Calculated properties

* Na2KPdCl5F (Cm): PBEsol+DMFT maximum dynamically screened moment of a d shell in the paramagnetic state 0.585 μ_B, largest instantaneous d-shell magnetic moment 1.151 μ_B
* cubic PtSb₂ (Fm3̄m): r²SCAN volume 23.9 Å³ per atom; vs expt.: PtSb2 (Pa-3): volume 22.28 Å³/atom (diffraction)
* LaGa6Zn (P4/mmm): optB88-vdW density of electronic states g(E) within roughly 0.2 eV on either side of the Fermi level 0.390 states/eV per atom
* RuCu3 (P-6m2): r²SCAN+SOC volume 12.2 Å³ per atom